Calculations on Ge$_{2}$O$_{6}$Sn in C222, no. 21 with r²SCAN+rVV10 yield a ΔH$_{f}$ of -1.60 eV atom⁻¹. In experiments on unstrained AlSb (F-43m), the volume is 28.86 Å³/atom (diffraction). With SevenNet-l3i5 (machine-learned potential), we obtain for wurtzite aluminum antimonide in P6$_{3}$mc, no. 186 (+0.5% biaxial strain in the (0001) plane) a volume per atom of 30.4 Å³/atom.